Calculated properties

Within hybrid DFT (HSE06), Co substituting for Rh in a sheet of RhAlCl6 (1 in 4) is found to have a calculated largest eigenvalue gap in the neighborhood of the Fermi level of 3.240 eV and a calculated occupied-unoccupied gap of 3.240 eV. CuZnOS (P3m1) was studied in MACE-MPA-0 (machine-learned potential), where its frequency of the lowest Γ-point optical mode (negative values denote imaginary frequencies) equals 71.60 cm^-1. Within PET-MAD-S 1.6 (machine-learned potential), Hf6GaSb2 (P-62m) is found to have a stiffness matrix element C44 of 63.50 GPa, a Poisson's ratio (Hill) of 0.301, a longitudinal sound velocity v_l (polycrystalline) of 3.913 km/s, a transverse wave speed c_T in a polycrystalline solid of 2.088 km/s and an elastic-constant Debye temperature T_D of 251.4 K. Within DFT (PBEsol), a neutral gold vacancy (V_Au) (next to 8 Ag and 4 Au) in Ag₂Au₃ (No. 83) (30-atom cell) is found to have a density of states within about 0.4 eV of the Fermi energy of 0.259 states/eV per atom. Antimony replacing palladium (Sb_Pd) (11-fold site) in GePd₂ (No. 157) (1 in 18) was studied in hybrid DFT (HSE06), where its energy of substitution equals 2.26 eV. Zn2CdInGa2 (P4mm) was studied in DFT (PBEsol), where its volume equals 18.7 Å3/atom. a (010)-oriented As₃BiSe₆ surface (No. 11) (7.7 Å film) was studied in TASK, where its electron affinity equals 4.27 eV. Germanium replacing arsenic (Ge_As) (next to 2 Al and 2 B) in Al₃As₅B₂ (No. 8) (1 in 25) was studied in hybrid DFT (HSE06) (remark: doubtful: it includes the strain energy of another functional's geometry), where its energy of substitution equals 1.62 eV. Within DFT (PBEsol), Y5Ir2Sb (Fmmm) is found to have a density of states within about 0.4 eV of the Fermi energy of 0.861 states/eV per atom. The (010) surface of Hf2MoPtSi2 (Pmn21) (13.4 Å film) was studied in DFT (r2SCAN), where its vacuum work function equals 4.72 eV. Within DFT (r2SCAN), AgAu₈Ba₄CuSb₆ (No. 121) is found to have a volume of 25.6 Å3/atom. Within rVV10, In substituting for Hf in BaPbHf2O6 (Amm2) (1 in 6) (remark: doubtful: the moment doesn't fit the electron count, so bands are partly filled on this k-mesh) is found to have a M_tot per cell of 0.781 Bohr magnetons and a maximum local spin moment of 0.059 Bohr magnetons. Within DFT (r2SCAN), chromium replacing manganese (Cr_Mn) in pyrochlore Mn₂O₇Sc₂ (1 in 8) is found to have a calculated occupied-unoccupied gap of 0.536 eV. a (001)-oriented Co₄Ni surface (No. 71) (12.2 Å film) was studied in DFT (PBEsol), where its vacuum work function equals 4.48 eV. The (010) surface of IrAsTe (Pca21) (12.3 Å film) was studied in HISS+SOC, where its ionization potential (IP) equals 5.53 eV. Within DFT (r2SCAN), ordered Al₀.₃₇₅In₀.₁₂₅Ga₀.₅P₀.₇₅Sb₀.₂₅ (No. 6) is found to have a formation energy referenced to the R3m phases of In₂Ga₂P₃Sb and Al₂Ga₂P₃Sb of 1.877 meV atom⁻¹. Within hybrid DFT (HSE06), the (010) surface of Ru3Pt2Ag (Cm) (6.8 Å film) is found to have a density of states within about 0.2 eV of the Fermi energy of 0.750 states/eV per atom. A 2D sheet of F₂O₂U (No. 166) (4 layers) was studied in DFT (r2SCAN), where its ionization potential (IP) equals 9.13 eV. Within r²SCAN+D3(BJ), NbS₃SeW (No. 6) is found to have a density of states within about 0.4 eV of the Fermi energy of 0.406 states/eV per atom. Within evGW0@r²SCAN, a neutral nitrogen vacancy (V_N) in C₆Mn₂N₆Ru (No. 162) (30-atom cell) (remark: doubtful) is found to have a calculated largest eigenvalue gap in the neighborhood of the Fermi level of 3.204 eV and a calculated occupied-unoccupied gap of 3.204 eV. Within hybrid DFT (HSE06), titanium replacing vanadium (Ti_V) in HfO₁₀V₂W (No. 75) (1 in 4) is found to have a calculated largest eigenvalue gap in the neighborhood of the Fermi level of 1.998 eV, a calculated occupied-unoccupied gap of 0.182 eV, a M_tot per cell of 1 Bohr magnetons and a maximum local spin moment of 0.338 Bohr magnetons. Within DFT (LDA), the (010) surface of CrGa2Sb2 (Ibam) (5.8 Å film) is found to have a density of states within about 0.2 eV of the Fermi energy of 0.213 states/eV per atom and a maximum local spin moment of 2.055 Bohr magnetons. Within DFT (r2SCAN), a (100)-oriented GaPd₂Sr₂ surface (No. 43) (10.1 Å film) is found to have a calculated band gap E_g of 0.00 eV. Neutral selenium on the sulfur site (Se_S) (site 5 of 5) in HfS₅Se₃Sn₃ (No. 6) (36-atom cell, from the pure elements) was studied in PET-OMat-S (machine-learned potential) (remark: doubtful: it includes the strain energy of another functional's geometry), where its E_f equals 0.15 eV. A neutral H interstitial in MgIn4Ga4 (I4/mmm) (27-atom cell) was studied in hybrid DFT (HSE06), where its density of states within about 0.4 eV of the Fermi energy equals 0.351 states/eV per atom. A 2D sheet of CrGaSe₃ (No. 36) (1 layer) was studied in hybrid DFT (HSE06) (remark: doubtful: the run may have ended in a false, metastable or unconverged electronic or spin state), where its maximum local spin moment equals 3.197 Bohr magnetons. gamma-N₄Si₃ was studied in hybrid DFT (HSE06), where its ΔH_f equals -1.05 eV per atom. As measured, N4Si3 (Fd-3m) has a formation enthalpy of -776 kJ/mol, or -1.149 eV/atom (powder, oxide melt drop solution calorimetry). SrCrO4 (I41/a) was studied in hybrid DFT (HSE06), where its ΔH_f equals -2.19 eV per atom. In the lab, SrCrO4 (monoclinic, P21/c) shows a formation enthalpy of -1435 kJ/mol. The neutral hydrogen interstitial (Hᵢ) in AtOTl₃ (No. 194) (30-atom cell, from the pure elements) was studied in DFT (r2SCAN), where its E_f equals 2.05 eV. Within EV93, Sr2Pt2InSn3 (P1) is found to have a density of states within about 0.4 eV of the Fermi energy of 0.356 states/eV per atom. MgN₆Sc₅ (No. 12) was studied in hybrid DFT (HSE06) (remark: doubtful: it includes the strain energy of another functional's geometry), where its ΔH_f equals -1.73 eV per atom. The neutral xenon interstitial (Xeᵢ) in Au₂RhY (No. 119) (32-atom cell) was studied in hybrid DFT (HSE06) (remark: doubtful: a label or description may not fit the structure that was computed), where its density of states within about 0.4 eV of the Fermi energy equals 0.293 states/eV per atom.